1. Ga$_3$AlN$_4$ (space group I$\bar{4}$2m), +1.2% biaxial strain in the (001) plane: DD-RSH-CAM theoretical min. direct gap 3.945 eV [measured: Ga3AlN4 (alloy, P63mc): band gap 3.95 eV (film, 106 nm, 300 K, spectroscopic ellipsometry)]